Crystal  Symmetry  System  observed  Theory  Remark  Result
C<sub>3</sub>H<sub>6</sub>N<sub>8</sub>O  No. 14  -  -  rVV10  -  minimum optical phonon frequency ω<sub>min</sub> at the Γ point (imaginary modes negative) 50.80 cm-1
CuNi<sub>2</sub>PtTi<sub>4</sub>  No. 99  -  -  r²SCAN  -  calculated density 8.378 g/cc; mean nearest-neighbour distance 2.618 Å; unit-cell edge length a 2.883 Å; unit cell dimension c 13.53 Å; average Ti-site bond length (first coordination sphere) 2.805 Å
Li4CdN2  C2/m  -2.4% biaxial strain in the (0001) plane  -  r²SCAN  -  strong optical absorption onset E<sub>onset</sub> at 10 μm⁻¹ 2.184 eV; reflectance (589 nm) 29.61 %; index of refraction at 589 nm 3.352; index of refraction at 193 nm 1.412; absorption index k at 193 nm 1.180
CoPdZrSi2  F222  -  -  r²SCAN  -  enthalpy of formation -0.7 eV atom⁻¹
CoGaRuZr  No. 216  -  -  PBEsol  without LO-TO splitting  ω<sub>max</sub>(Γ) 227 cm-1
Al<sub>2</sub>Bi<sub>3</sub>Ga  No. 156  lattice parameters set to GaAl<sub>2</sub>Sb<sub>3</sub> values  -  PET-OMat-S (machine-learned potential)  -  bulk elastic modulus 60 GPa
AgZnIn2  R-3m  +1.2% biaxial strain in the (0001) plane  -  PET-OMAD-S (machine-learned potential)  -  average volume per atom 20 Å3/atom
Ga<sub>6</sub>O<sub>12</sub>SSr<sub>4</sub>  No. 217  (001) in-plane biaxial strain of +2.25%  -  r²SCAN  -  average volume per atom 19 Å3/atom
cubic Al<sub>3</sub>Pu  -  -  -  vdW-DF-cx+SOC  -  D(E) averaged from about 0.4 eV below to about 0.4 eV above E<sub>F</sub> 1.089 states/eV per atom; maximum local spin moment 4.638 μ_B; largest single-atom μ<sub>orb</sub> (magnitude) 1.933 μ_B
Al<sub>8</sub>Fe<sub>4</sub>La  No. 139  (001) biaxial strain, ε<sub>∥</sub> = -2.25%, ε<sub>⊥</sub> = 0  -  r²SCAN+rVV10  -  magnetic moment per atom 0.5 μB per atom
Heusler MnNi<sub>2</sub>Sb  -  -  volume = 13.50 Å³/atom (diffraction)  PET-OMat-S (machine-learned potential)  -  average volume per atom 14 Å3/atom
AsO<sub>6</sub>PSc<sub>2</sub>  No. 160  -  -  PBEsol  -  average volume per atom 14 Å3/atom
Ga<sub>5</sub>In<sub>2</sub>PSb<sub>6</sub>  No. 160  at 0.5 GPa  -  PBEsol  -  average volume per atom 29 Å3/atom
C<sub>4</sub>H<sub>10</sub>Se  No. 4  at 3 GPa  -  rVV10  -  electron band mass 1.03 mₑ
AmO<sub>2</sub> (americium dioxide)  No. 141  -  -  PBEsol+SOC  doubtful  D(E) averaged from about 0.2 eV below to about 0.2 eV above E<sub>F</sub> 0.657 states/eV per atom
C<sub>13</sub>H<sub>6</sub>F<sub>4</sub>O<sub>4</sub>Se  No. 19  -  -  DD-RSH-CAM  -  theoretical minimum direct band gap 5.189 eV